Compound	Space group	Case	Functional	Calculated band gap Eg [eV]	experimental value
ZnBeSi2N4	Pc	-	HSEsol	6.16	-
Na5Mo2O8(OH)·H2O	P21/m	-	hybrid DFT (HSE06)	5.14	-
CuPt-ordered InGaAs2	-	-	hybrid DFT (HSE06)	0.50	Ga0.5In0.5As (alloy): band gap = 0.8 eV (polycrystal, 100 K, direct, n = 5e16 to 2.5e18 cm-3, photoconductivity)
NaAg3Ta4O12	R3c	-	DFT (r2SCAN)	2.48	-
Sn2WO5	C2/m	-	hybrid DFT (HSE06)	3.19	-
Li4Ta7PoO22	R3	-	r2SCANh	1.83	-
HfNb2C2	P-3m1	-	DFT (r2SCAN)	0.00	-
Nb2ZnGa5	P-4m2	no spin	DFT (r2SCAN)	0.00	-
BaZn3O4	P3121	-	hybrid DFT (HSE06)	3.12	-
LiBC	P63/mmc	-	hybrid DFT (HSE06)	1.62	-
CaLa2HfO6	P21/c	-	hybrid DFT (HSE06)	6.37	-
CsCu2TaS4	C2/m	-	hybrid DFT (HSE06)	0.00	-
HfTi2O6	P-1	-	r2SCAN+rVV10	2.97	-
Ni16CuSn3GePTeSe	Imm2	-	DFT (r2SCAN)	0.00	-
Pt2SeS	P-4	-	hybrid DFT (HSE06)	1.13	-
Lu8Si4O19	P1	-	hybrid DFT (HSE06)	2.40	-
MoZn4In7Sn4Sb16	P-4	-	hybrid DFT (HSE06)	0.00	-
LiCa4AgAs2Se2	Pmmn	-	hybrid DFT (HSE06)	1.37	-
SrB3O5F	P21	-	DFT (r2SCAN)	7.86	-
Ra2MgH2S2	Pnma	-	hybrid DFT (HSE06)	3.69	-
GaAl2P3	Cc	-	DFT (r2SCAN)	1.92	-
MgTa2O6	P42/mnm	-	hybrid DFT (HSE06)	4.46	optical gap = 4.28 eV (at an unstated temperature, from the absorption edge in transmission, on a single crystal)
SrAgAsO4	Cmcm	-	hybrid DFT (HSE06)	3.18	-
Sr5H2Si2O8	P21/c	-	hybrid DFT (HSE06)	5.31	-